{"compound": "KMg₄Sb₃", "space_group": "P4/mmm", "method": "PBEsol", "hole mass (harmonic mean over directions) [m_e]": 0.443, "shear modulus (Hill average) [GPa]": 6.54, "Young's modulus (Hill average) [GPa]": 17.95, "elastic constant C11 [GPa]": 61.60, "elastic constant C12 [GPa]": 9.40}
{"compound": "LiSrAs", "space_group": "P4/nmm", "system": "in the LiSrP lattice", "method": "GAM", "lowest optical phonon at the zone centre (negative if imaginary) [cm⁻¹]": 90.30}
{"compound": "B8 barium monoxide", "method": "AM05", "volume [Å³ per atom]": 20.2}
{"compound": "Zn₂HgSe₂Te", "space_group": "Cm", "system": "applied [100]–[010] shear of +2.25%", "method": "PBEsol", "lowest optical phonon at the zone centre (negative if imaginary) [cm⁻¹]": 21.16}
{"compound": "anti-CdI2-type dititanium monoxide", "space_group": "P3̄m1", "method": "r2SCAN", "remark": "without LO-TO splitting", "highest zone-center phonon [cm⁻¹]": 496}
{"compound": "InSc₃Ag₂", "space_group": "P4/mmm", "method": "PET-MAD-S 1.6 (machine-learned potential)", "formation energy [eV per atom]": -0.36}
{"compound": "ordered BeHg₀.₅Zn₁.₅Te₃", "space_group": "P3m1", "method": "PBEsol", "hole mass (harmonic mean over directions) [m_e]": 0.255, "shear modulus (Hill average) [GPa]": 24.19, "Young's modulus (Hill average) [GPa]": 62.64, "elastic constant C11 [GPa]": 82.07, "elastic constant C12 [GPa]": 34.63}
{"compound": "Si₄C₃Ge", "space_group": "I4̄2m", "system": "+1% uniaxial deformation along [110]", "method": "vdW-DF3-opt2", "volume [Å³ per atom]": 12.7}
{"compound": "Pb₃SnSe₄", "space_group": "R3̄m", "system": "(0001) in-plane biaxial strain of -3%", "method": "GFN1-xTB (tight binding)", "lowest optical phonon at the zone centre (negative if imaginary) [cm⁻¹]": -39.25}
{"compound": "Sr3Ca3CoCu2Al3", "space_group": "Cm", "system": "at 1 GPa", "method": "r2SCAN", "longest distance from Sr to its first shell of neighbours [Å]": 3.357, "change in volume [%]": -3.933}
{"compound": "Ta₃Nb₂W", "space_group": "Cmmm", "method": "HSE06", "remark": "without LO-TO splitting", "highest zone-center phonon [cm⁻¹]": 204}
{"compound": "ordered CdS₀.₅Se₀.₂₅Te₀.₂₅", "space_group": "I4̄", "method": "PBEsol", "hole mass (harmonic mean over directions) [m_e]": 0.207, "shear modulus (Hill average) [GPa]": 15.96, "Young's modulus (Hill average) [GPa]": 43.53, "elastic constant C11 [GPa]": 65.66, "elastic constant C12 [GPa]": 46.93}
{"compound": "NiRhCu₈", "space_group": "P2/m", "method": "HSE06", "density of states within about 0.4 eV of the Fermi level [states/eV per atom]": 0.321, "shear modulus (Hill average) [GPa]": 58.05, "Young's modulus (Hill average) [GPa]": 154.2, "highest zone-centre vibration of the computed cell [cm⁻¹]": 252.6, "Poisson's ratio (Hill average)": 0.328, "longitudinal speed of sound in a polycrystal [km/s]": 4.944}
{"compound": "ordered Mg₀.₅Hg₀.₅S₀.₂₅Te₀.₇₅", "space_group": "Pmm2", "method": "HSE06", "density [g/cm³]": 5.662, "mean distance to the nearest neighbour [Å]": 2.655, "lattice constant a [Å]": 4.507, "lattice constant b [Å]": 9.049, "lattice constant c [Å]": 6.217, "mean distance from the Hg site to its 4 nearest neighbours [Å]": 2.779}
{"compound": "CaCdF₂Cl₂", "space_group": "P2/m", "method": "LDA", "remark": "doubtful", "hole mass (harmonic mean over directions) [m_e]": 1.643}
{"compound": "LuSi (lutetium monosilicide)", "space_group": "Cmcm", "method": "PET-MAD-S 1.6 (machine-learned potential)", "volume [Å³ per atom]": 19.7}
{"compound": "Y₂AsTe", "space_group": "R3̄m", "system": "in the Sc₂AsTe lattice", "method": "r2SCAN", "mean distance to the nearest neighbour [Å]": 2.791, "mean distance from the Y site to its 6 nearest neighbours [Å]": 2.846}
{"compound": "Mg3Zn2O5", "space_group": "R-3m", "method": "PBEsol", "elastic constant C13 [GPa]": 93.05, "elastic constant C33 [GPa]": 325.1, "elastic constant C44 [GPa]": 76.67, "Poisson's ratio (Hill average)": 0.271, "longitudinal speed of sound in a polycrystal [km/s]": 7.697, "transverse speed of sound in a polycrystal [km/s]": 4.316}
{"compound": "η-Ti₃N₂", "system": "under 20 GPa pressure", "method": "r2SCAN", "change in volume [%]": -7.412}
{"compound": "TaSe2H", "space_group": "R3m", "system": "on the lattice of TaS2H", "method": "SOGGA11-X", "calculated band gap [eV]": 3.47}
{"compound": "dehydroxylated pyrophyllite (Al2Si4O11)", "space_group": "P-1", "method": "TASK", "calculated band gap [eV]": 7.09}
{"compound": "AuSeH", "space_group": "P1̄", "method": "r2SCAN+rVV10", "remark": "without LO-TO splitting", "highest zone-center phonon [cm⁻¹]": 4276}
{"compound": "CrZnAl₂", "space_group": "I4̄m2", "system": "in the WZnAl₂ lattice", "method": "HSE06", "density of states within about 0.2 eV of the Fermi level [states/eV per atom]": 0.299, "spin polarisation near the Fermi level [%]": -28.42, "largest spin moment on one atom [μB]": 3.275}
{"compound": "ordered Zn₀.₈Hg₀.₂S₀.₂Te₀.₈", "space_group": "R3m", "method": "HSE12", "volume [Å³ per atom]": 28.2}
{"compound": "MgIn₂Se₄ (magnesium indium selenide)", "space_group": "I4̄", "method": "PBEsol", "remark": "without LO-TO splitting", "highest zone-center phonon [cm⁻¹]": 287}
{"compound": "BaY₂Si₆", "space_group": "R3̄m", "method": "r2SCAN-L", "remark": "doubtful", "density of states within about 0.2 eV of the Fermi level [states/eV per atom]": 0.526}
{"compound": "Co4FeRu3", "space_group": "Im-3m", "method": "SCAN+rVV10", "density of states within about 0.2 eV of the Fermi level [states/eV per atom]": 1.014, "spin polarisation near the Fermi level [%]": -10.44, "largest spin moment on one atom [μB]": 3.221}
{"compound": "ordered BeSe₀.₅Te₀.₅", "space_group": "I4̄2d", "system": "(100)-plane biaxial strain: +2.25%, cell clamped out of plane", "method": "r2SCAN", "energy relative to the unstrained cell [meV/atom]": 9.581, "mean in-plane stress, positive in tension [GPa]": 3.285}
{"compound": "Rb2Sc2F4BrCl3", "space_group": "I4mm", "method": "PBEsol", "longitudinal speed of sound in a polycrystal [km/s]": 4.863, "transverse speed of sound in a polycrystal [km/s]": 2.703, "elastic Debye temperature [K]": 313.9}
{"compound": "ScSe (scandium monoselenide)", "space_group": "P6̄m2", "method": "HSE06", "volume [Å³ per atom]": 20.4, "experiment": "ScSe (Fm-3m): volume 20.09 Å³/atom (diffraction)"}
{"compound": "Sc₂YAl₂N₅", "space_group": "R3m", "method": "LDA", "volume [Å³ per atom]": 10.4}
{"compound": "BaRhAsO₆", "space_group": "P312", "method": "HSE06", "lowest optical phonon at the zone centre (negative if imaginary) [cm⁻¹]": 88.77}